Computed values

[PET-OMat-S (machine-learned potential)] rhombohedral Zn5S4Se (R3m): B0 = 66 GPa
[DFT (PBE)] monoclinic ScIn2Al3N6 (Cm): B0 = 156 GPa
[MACE-MPA-0 (machine-learned potential)] trigonal Zr6CO (P312): B0 = 125 GPa
[SevenNet-0 (machine-learned potential)] orthorhombic Sc4HfZrO10 (Amm2): B0 = 151 GPa
[r2SCAN+D3(BJ)] cubic perovskite CaSnO3: B0 = 178 GPa; vs experimental value: CaSnO3 (Pnma): bulk modulus = 166 GPa (powder, ultrasonic interferometry)
[DFT (PBEsol)] orthorhombic PtAgCuZn (Pmm2): B0 = 162 GPa
[DFT (LDA)] SnPb3SeS3 (Pm-3m): B0 = 65 GPa
[PET-MAD-S 1.6+D3(BJ) (machine-learned potential)] orthorhombic CdHg4Se4Te (Imm2): B0 = 47 GPa